Calculated properties

Formula & Symmetry & System & Method & Remark & ω_max(Γ) [1/cm] & measured \\
\hline
LiPdGa2 & Fm-3m & at 15 GPa & PET-OMat-S (machine-learned potential) & without LO-TO splitting & 416 & - \\
Co3Ag & P-6m2, hexagonal & - & PET-OMat-S (machine-learned potential) & without LO-TO splitting & 279 & - \\
Au2CuSn3 & P63/mmc & - & PET-MAD-S 1.6 (machine-learned potential) & without LO-TO splitting & 205 & - \\
CoCu2Al2 & R3m & - & PET-OMat-S (machine-learned potential) & without LO-TO splitting & 362 & - \\
cooperite (PtS) & - & - & DFT-PBEsol & without LO-TO splitting & 475 & - \\
Pb2ZrNbO6 & P4/mmm, tetragonal & - & SevenNet-0 (machine-learned potential) & without LO-TO splitting & 650 & - \\
TaP & I4_1md, tetragonal & -2.4% uniaxial deformation along [100] & DFT-r2SCAN & without LO-TO splitting & 413 & unstrained TaP (I41md): highest zone-centre phonon 411 cm⁻¹ (single crystal, Raman at room temperature) \\
trigonal K2GeF6 & - & in the unit cell of K2IrF6 & MACE-MPA-0 (machine-learned potential) & without LO-TO splitting & 548 & unstrained K2GeF6 (P-3m1): highest zone-centre phonon 630 cm⁻¹ (powder, Raman) \\
PdAgCu2 & P4/mmm, tetragonal & - & PET-OMAD-S (machine-learned potential) & without LO-TO splitting & 224 & - \\
NbP & P-6m2, hexagonal & (10-10) plane strained biaxially by -2.25% & PET-OMAD-S (machine-learned potential) & without LO-TO splitting & 381 & unstrained NbP (I41md): highest zone-centre phonon 391 cm⁻¹ (single crystal, Raman at room temperature) \\
HfCd2 & Fd-3m, cubic & - & DFT-PBEsol & without LO-TO splitting & 261 & - \\
ordered HgSe0.5Te0.5 & P3m1, trigonal & - & DFT-r2SCAN & without LO-TO splitting & 158 & - \\
Bi2RuFeO6 & R3, rhombohedral & - & CHGNet 0.3.0 (machine-learned potential) & without LO-TO splitting & 647 & - \\
2H-WSSe & P6_3mc, hexagonal & (0001) plane strained biaxially by -1% & PET-OMat-S+D3(BJ) (machine-learned potential) & without LO-TO splitting & 422 & WSSe (Janus 2H-type monolayer, P3m1): highest zone-centre phonon 423 cm⁻¹ (monolayer, 10 K, Raman) \\
half-Heusler TiCoAs & F-43m & - & DFT-PBEsol & without LO-TO splitting & 294 & - \\
ordered AlAs0.5Sb0.5 & P-4m2, tetragonal & +2% uniaxial deformation along [110] & DFT-PBEsol & without LO-TO splitting & 352 & - \\
MoPtSe4 & Cmmm & - & SevenNet-l3i5 (machine-learned potential) & without LO-TO splitting & 225 & - \\
ordered InP0.5Sb0.5 & P-4m2, tetragonal & - & DFT-r2SCAN & without LO-TO splitting & 279 & - \\
PbZnH4 & P4/mmm & - & DFT-PBEsol & doubtful: it relaxed to a cell whose proportions differ from the given one's by over 8%; without LO-TO splitting & 852 & - \\
KNbSe3 & R3m, rhombohedral & - & MACE-MPA-0 (machine-learned potential) & without LO-TO splitting & 217 & - \\
InAl2P2As & I-4m2 & - & DFT-PBEsol & without LO-TO splitting & 418 & - \\
Fe3SSe2 & P6_3/mmc, hexagonal & - & MACE-MPA-0 (machine-learned potential) & doubtful: it relaxed to a cell whose proportions differ from the given one's by over 8%; without LO-TO splitting & 381 & - \\
GaInAsSb & P3m1, trigonal & - & PBE+D3 & without LO-TO splitting & 235 & - \\
Ga4Te3S & P3m1 & -3% biaxial strain in the (0001) plane, other dimensions held & PET-OMat-S+D3(BJ) (machine-learned potential) & without LO-TO splitting & 304 & - \\
BiSb & R3m & - & DFT-r2SCAN & without LO-TO splitting & 135 & - \\
CsMgBi & P4/nmm, tetragonal & - & DFT (LDA) & without LO-TO splitting & 250 & - \\
TiO2 & P3_221, trigonal & (0001) plane strained biaxially by +0.8% & Buckingham (force field) & without LO-TO splitting & 917 & unstrained TiO2 (rutile, P42/mnm): highest zone-centre phonon 24.78 THz (B2g mode, Raman scattering) \\
HgZnSe2 & P63mc & - & MACE-MPA-0+D3(BJ) (machine-learned potential) & without LO-TO splitting & 222 & - \\
Cu2InGaO4 & P-3m1, trigonal & (0001) plane strained biaxially by -1.2% & DFT-PBE & without LO-TO splitting & 695 & - \\
rock-salt BaSe & - & - & DFT-PBE & without LO-TO splitting & 100 & highest zone-centre phonon 100 cm⁻¹ (infrared reflection TO mode) \\
Mn3Cu2O5 & R-3m & - & MACE-MPA-0 (machine-learned potential) & without LO-TO splitting & 379 & - \\
ordered Si0.25Ge0.75 & P-4m2, tetragonal & (001) plane strained biaxially by +3.6% & DFT-r2SCAN & without LO-TO splitting & 382 & - \\